{"formula": "RbPb2Br5", "sg": "I4/mcm", "observed": "optical gap 3.51 eV (tetragonal layered, powder, optical absorption spectroscopy)", "xc": "HSE06 hybrid DFT", "theoretical direct band gap [eV]": 4.16}
{"formula": "defect chalcopyrite HgIn2Te4", "case": "r2SCAN+rVV10 optimized structure", "observed": "band gap 0.86 eV", "xc": "HSE06 with spin-orbit coupling", "theoretical direct band gap [eV]": 0.99}
{"formula": "Tl3AsSe3", "sg": "R3m", "case": "r2SCAN+rVV10 optimized structure", "observed": "band gap 1.3 eV", "xc": "CAM-B3LYP", "theoretical direct band gap [eV]": 3.43}
{"formula": "Ca3Ga3TaSi2O14", "sg": "P321", "xc": "r2SCAN meta-GGA", "theoretical direct band gap [eV]": 4.85}
{"formula": "Zn3P2S8", "sg": "P-4n2", "observed": "band gap 3.12 eV (optical)", "xc": "B3LYP", "theoretical direct band gap [eV]": 3.68}
{"formula": "scacchite (MnCl2)", "xc": "B3LYP", "remark": "it relaxed far from the starting structure", "theoretical direct band gap [eV]": 5.23}
{"formula": "Na3As-type Na3Sb", "case": "r2SCAN+rVV10 optimized structure", "observed": "band gap 1.1 eV (α)", "xc": "HSE06 with spin-orbit coupling", "theoretical direct band gap [eV]": 0.84}
{"formula": "orthopyroxene MnGeO3", "xc": "r2SCAN+rVV10", "theoretical direct band gap [eV]": 1.11}